Computed values

According to DFT-r2SCAN, the (100) surface plane of monoclinic BaIrCu (space group #12) (thickness t = 5.3 Å) has a theoretical band-gap energy of 0.00 eV.
According to TASK, an isolated sheet of orthorhombic AuInTe₂ (space group #49) (1-layer-thick film) has a theoretical band-gap energy of 2.38 eV.
According to DFT-HSE06, the (111) surface plane of cubic Rh₃Ni (space group #221) (thickness t = 6.4 Å) has a theoretical band-gap energy of 0.00 eV.
According to TM, Cu3AgCd2Ge2Te8 (space group C2) (remark: doubtful: so small a gap may close between the k-points) has a theoretical band-gap energy of 0.02 eV.
Experiment gives bulk PbO2 (β, P42/mnm) an optical gap of 1.7 eV. At the DFT-HSE06 level, the (010) surface of alpha-PbO2 (space group Pbcn) (5.9 Å film) shows a theoretical band-gap energy of 1.52 eV.
At the DFT-HSE06 level, the (001) surface plane of D0a NbNi₃ (thickness t = 13.5 Å) shows a theoretical band-gap energy of 0.00 eV.
When bulk MgWO4 (wolframite, monoclinic, P2/c) is measured, the band gap is 4.06 eV. According to DFT-PBEsol, the (001) surface plane of huanzalaite (magnesium tungstate) (thickness t = 7.4 Å) has a theoretical band-gap energy of 2.79 eV.
At the HSE12s level, tetragonal La₄PS₃ (space group #139) shows a theoretical band-gap energy of 0.00 eV.
At the DFT-HSE06 level, the (110) surface plane of monoclinic WPt₂Ni₂ (space group #12) (thickness t = 9.5 Å) shows a theoretical band-gap energy of 0.00 eV.
At the DFT-HSE06 level, orthorhombic IrPtB₄ (space group #25) shows a theoretical band-gap energy of 0.00 eV.
At the DFT-HSE06 level, monoclinic InAl₃P₃As (space group #6) shows a theoretical band-gap energy of 2.41 eV.
Measurements on SrO (Fm-3m) find a band gap of 5.7 eV. According to r²SCAN+SOC, hexagonal strontium oxide (SrO) (space group #194) has a theoretical band-gap energy of 3.05 eV.
According to DFT-PBEsol, the (010) surface plane of monoclinic LaPd₂Sn₂ (space group #12) (thickness t = 3.4 Å) has a theoretical band-gap energy of 0.00 eV.
At the DFT-HSE06 level, the (001) surface plane of tetragonal CaPd₄Ge₂ (space group #136) (thickness t = 3.9 Å) shows a theoretical band-gap energy of 0.00 eV.
According to DFT-HSE06, the (001) surface plane of orthorhombic ZrCuSi (space group #62) (thickness t = 7.2 Å) has a theoretical band-gap energy of 0.00 eV.
At the DFT-HSE06 level, a (100) slab of Ba₂CdB₂O₆ (approximately 8 Å thick) shows a theoretical band-gap energy of 4.12 eV.
At the DFT-HSE06 level, a (112̄0) slab of VTlF₂ (approximately 10 Å thick, indexed in the ordered unit cell, with Ga on the outermost Tl sites) shows a theoretical band-gap energy of 0.00 eV.
According to DFT-PBEsol, the (001) surface plane of tetragonal NbCoSi (space group #129) (thickness t = 12.3 Å) has a theoretical band-gap energy of 0.00 eV.
At the r²SCAN+rVV10 level, the (101̄0) surface plane of trigonal HfNiAuAl (space group #164) (thickness t = 11.0 Å) shows a theoretical band-gap energy of 0.00 eV.
At the DFT-r2SCAN level, the (110) surface plane of monoclinic Ba₂Sn₃O₈ (space group #12) (thickness t = 11.4 Å) shows a theoretical band-gap energy of 2.56 eV.
According to DFT-HSE06, the (010) surface plane of orthorhombic TaRu₃Co₂Al₄ (space group #38) (thickness t = 6.3 Å) has a theoretical band-gap energy of 0.00 eV.
At the rev-vdW-DF2 level, the (100) surface plane of orthorhombic TiBi₂ (space group #70) (thickness t = 5.7 Å) shows a theoretical band-gap energy of 0.00 eV.
Experimentally, AsSBr (phase not stated) has an optical gap of 2.67 eV (absorption edge). At the DD-r²SCANH level, monoclinic AsSBr (space group #11) shows a theoretical band-gap energy of 2.12 eV.
According to DFT-PBEsol, hexagonal titanium monosulfide (TiS) (space group #194) has a theoretical band-gap energy of 0.00 eV.
At the r²SCAN+SOC level, the (001) surface of Pd4P (space group I41/a) (8.3 Å film) shows a theoretical band-gap energy of 0.00 eV.
At the DFT-r2SCAN level, the (001) surface plane of monoclinic Mg₅In₂Sn₂ (space group #12) (thickness t = 12.4 Å) shows a theoretical band-gap energy of 0.00 eV.
According to PBEsol+DMFT, the (100) surface of NiSeO3 (space group Pnma) (5.8 Å film) (remark: not the ground state) has a theoretical band-gap energy of 4.57 eV.
According to rev-vdW-DF2, the (112̄0) surface plane of trigonal ZrNbCGe (space group #164) (thickness t = 8.1 Å) has a theoretical band-gap energy of 0.00 eV.
At the DFT-r2SCAN level, a (100) slab of Ba₃Sr₂Pt (approximately 9 Å thick, indexed in the ordered unit cell, with Rb on the outermost Ba sites) shows a theoretical band-gap energy of 0.00 eV.
At the DFT-HSE06 level, the (11-20) surface of YScSe2 (space group R3m) (3.8 Å film) shows a theoretical band-gap energy of 0.00 eV.
At the HISS level, the (100) surface plane of tetragonal Mg₂ZnN₂ (space group #139) (thickness t = 4.7 Å) shows a theoretical band-gap energy of 0.00 eV.
According to PBEsol+DMFT, tetragonal Mn₅Si (space group #123) has a theoretical band-gap energy of 0.00 eV.